Simulation summary

Ca₂AsH in P4/mmm, tetragonal, Ge(As) center, 1 in every 8 substituted by DFT (LDA) (remark: doubtful) → total spin moment per cell 0.325 μB, largest local magnetic moment (spin contribution) 0.059 μB
TiCrO₄ in Cmmm, orthorhombic, (010) face, 6.5 Å thick film by WC → largest local magnetic moment (spin contribution) 2.020 μB
WMo₃S₈ in Pmm2, orthorhombic, neutral V(S) center (site 3 of 4), 24-site supercell by PBE+D3(BJ) → mean outward displacement of first-shell atoms from the defect site -0.031 angstrom, largest displacement magnitude among host-lattice atoms 0.041 angstrom
In₂Ga₃As₅ in Cm, monoclinic, (010) face, 8.2 Å thick film by DFT-PBEsol → surface energy σ 0.6 J m-2
Si3C2Ge in C2, (100) surface, 15.2 Å film by DFT-PBE → ionization potential 4.7 eV
Li₂CdMn₃O₈ in R3̄m, rhombohedral by LDA+U → largest local magnetic moment (spin contribution) 2.966 μB
MgGeN₂ (magnesium germanium nitride) in R3̄m, rhombohedral by DFT-HSE06 → computed largest gap near EF 3.727 eV, computed gap between the highest occupied and lowest unoccupied levels 3.727 eV; vs measured: MgGeN2 (Pna21): band gap = 4.28 eV (film, optical transmittance)
beta-Nb2N in P-31m by DFT-PBEsol → a-axis length 5.259 angstrom, unit-cell parameter c 4.950 angstrom, density 8.397 g cm⁻³, mean distance to the closest neighbouring atom 2.145 angstrom, average distance between Nb and its 3 nearest neighbours 2.147 angstrom; vs measured: a = 5.267, c = 4.988 Å (β); Nb2N (phase not stated): density = 8.33 g/cm³ (300 K, 32.4 at.% N)
SnSi₃ in P6̄m2, hexagonal by DFT-r2SCAN → a-axis length 4.024 angstrom, unit-cell parameter c 13.37 angstrom
MoSeTe in P6₃mc, hexagonal, 2D form, 2L by optB88-vdW (remark: doubtful) → electron affinity (EA) 3.7 eV
InGaAl₂N₄ in I4̄, tetragonal, (100) face, 9.2 Å thick film by DFT-PBE → mean distance to the closest neighbouring atom 1.885 angstrom, slab thickness between the outermost nuclei 8.383 angstrom, shortest interatomic distance 1.494 angstrom
SiGe in P6₃mc, hexagonal, Sb(Si) center (site 2 of 2), 1 in every 16 substituted by DFT-r2SCAN → a-axis length 3.951 angstrom, unit-cell parameter c 12.88 angstrom, average bond length at the dopant site (4 nearest neighbors) 2.601 angstrom, volume change per atom 2.028 %
NiAg in P6̄m2, hexagonal, (112̄0) face, 8.1 Å thick film by DFT-r2SCAN (remark: doubtful) → net spin moment 0.3 μB/atom
Li2CaSiO4 in I-42m, (100) surface, 7.6 Å film by HSE06@PBE → computed direct gap Eg,dir 5.373 eV
MnZrO₃ in R3̄, rhombohedral, neutral Mnᵢ center, 40-site supercell by DFT (LDA) → computed largest gap near EF 1.011 eV, computed gap between the highest occupied and lowest unoccupied levels 0.000 eV
ReAg₂Cl₆ in R3̄, rhombohedral, 2D form, 2L by rev-vdW-DF2 → energy of cleavage 0.3 J m-2